[DFT-r2SCAN] orthorhombic Cs1 Pr1 Te3 Zn1 (Cmcm, #63): V/N = 39 A^3/atom; vs measured: volume = 37.15 Å³/atom (153 K, diffraction)